[GGA-PBE] CuNi (P6̄m2): mean Fermi velocity = 3.614 10⁵ m/s
[WC] MgInLi₂ (Fm3̄m), 2 GPa (remark: doubtful): mean Fermi velocity = 10.19 10⁵ m/s
[GGA-PBE] hcp technetium (remark: doubtful): mean Fermi velocity = 4.968 10⁵ m/s
[PBE+D3(BJ)] CuI (copper iodide) (Fm3̄m): mean Fermi velocity = 3.947 10⁵ m/s, energy relative to the P-3m1 structure = 164.2 meV/atom
[GGA-PBEsol] B1 zirconium mononitride (remark: doubtful): mean Fermi velocity = 10.12 10⁵ m/s
[optB88-vdW] delafossite CoPtO₂, biaxially strained by -2.25% in the (0001) plane, cell otherwise fixed: mean Fermi velocity = 6.100 10⁵ m/s
[GGA-PBE] CuSiSb₂ (P4/mmm), 6 GPa (remark: doubtful): mean Fermi velocity = 10.45 10⁵ m/s
[DFT-LDA] α′-InAg₃ (remark: doubtful): mean Fermi velocity = 12.84 10⁵ m/s
[SCAN] Pb₃Sr (Pm3̄m) (remark: doubtful): mean Fermi velocity = 5.520 10⁵ m/s
[GGA-PBE] MoTiN₂ (P3̄m1), 15 GPa (remark: doubtful): mean Fermi velocity = 3.533 10⁵ m/s
[DFT-LDA] CuAg₂Ge (P3m1), 5 GPa (remark: doubtful): mean Fermi velocity = 9.100 10⁵ m/s
[DFT-LDA] In (Pm-3m) (remark: doubtful): mean Fermi velocity = 14.02 10⁵ m/s
[GGA-PBE] cubic GaMn₃ (Fm3̄m) (remark: not the ground state): mean Fermi velocity = 1.508 10⁵ m/s, largest spin moment on one atom = 1.325 μB [observed: GaMn3 (I4/mmm): ordered moment 2 μB (powder, for Mn, neutron diffraction)]
[DFT-LDA] AlSi₃ (P6̄m2) (remark: doubtful): mean Fermi velocity = 12.49 10⁵ m/s
[LDA (VWN)] PbSn₂Si (Pmm2), (001) biaxial strain, ε = +1.5%: mean Fermi velocity = 5.418 10⁵ m/s
[r²SCAN] AuCu3-type ScIn3 (Pm-3m), -1.5% biaxial strain in the (111) plane (remark: doubtful): mean Fermi velocity = 6.021 10⁵ m/s
[RPBE] MnCo (Pm3̄m) (remark: doubtful): mean Fermi velocity = 2.813 10⁵ m/s
[GGA-PBE] NbIr (Pmma), on the lattice of WIr (remark: doubtful): mean Fermi velocity = 4.410 10⁵ m/s
[GGA-PBEsol] AgCa (Cmcm): mean Fermi velocity = 5.525 10⁵ m/s, melting point = 906.2 K [observed: melting point 939 K]
[LDA+SOC] simple cubic antimony: mean Fermi velocity = 15.09 10⁵ m/s
[DFT-LDA] VTaC₂ (P6̄m2), uniaxial [0001] strain of +1% (remark: doubtful): mean Fermi velocity = 3.793 10⁵ m/s
[GGA-PBE] ZnCu₂Ni (P4/mmm), uniaxial strain ∥ [001]: +3%, transverse dimensions constant (remark: doubtful): mean Fermi velocity = 5.734 10⁵ m/s
[GGA-PBE] ZrY₂Ba (P6̄m2), uniaxial [11̄00] strain of +1% (remark: doubtful): mean Fermi velocity = 2.382 10⁵ m/s
[r²SCAN] osbornite (titanium mononitride) (remark: doubtful): mean Fermi velocity = 7.251 10⁵ m/s
[GGA-PBE] LaNdBi2 (R-3m), +3% biaxial strain in the (0001) plane, other dimensions held: mean Fermi velocity = 1.299 10⁵ m/s, largest spin moment on one atom = 3.093 μB, energy relative to the unstrained cell = -3.575 meV/atom, mean in-plane stress, positive in tension = 2.542 GPa
[r²SCAN] RuMoV₂ (Fm3̄m), 3 GPa (remark: doubtful): mean Fermi velocity = 3.095 10⁵ m/s
[r²SCAN] NaInSe (P4/mmm): mean Fermi velocity = 6.491 10⁵ m/s
[GGA-PBEsol] CsCl-type LiAu (Pm-3m), +4.5% shear strain between [001] and [110] (remark: doubtful): mean Fermi velocity = 8.833 10⁵ m/s
[DFT-LDA] alpha-MnTe (P63/mmc), +0.8% biaxial strain in the (0001) plane: mean Fermi velocity = 2.422 10⁵ m/s, largest spin moment on one atom = 2.668 μB, energy relative to the unstrained cell = 0.521 meV/atom, mean in-plane stress, positive in tension = 0.728 GPa [observed: unstrained MnTe (NiAs type, P63/mmc): ordered moment 5 μB (for Mn)]
[r²SCAN] Pb₃Mg (Pm3̄m): mean Fermi velocity = 8.034 10⁵ m/s
[GGA-PBEsol] Ru₂NbTi (Fm3̄m): mean Fermi velocity = 3.425 10⁵ m/s
[GGA-PBE] ZrSe₂ (zirconium diselenide) (Fm3̄m): mean Fermi velocity = 3.248 10⁵ m/s, elastic constant C11 = 152.8 GPa, elastic constant C12 = 49.76 GPa, elastic constant C44 = -4.68 GPa